Calculated properties

Si-I; DFT (PBE); volume: 20.5 Å³ per atom; vs experiment: volume 20.02 Å³/atom (300 K, diffraction)
C2 Nb1 Si1 (P3m1, no. 156), +1.2% (11-20) biaxial strain; DFT (PBE); volume: 12.6 Å³ per atom
In2CO (P4/mmm), -1% biaxial strain in the (001) plane; MACE-MPA-0 (machine-learned potential); volume: 13.5 Å³ per atom
Cs2 I2 Ni3 P2 (Fmm2, no. 42), +0.5% (100) biaxial strain; DFT (PBEsol); volume: 28.6 Å³ per atom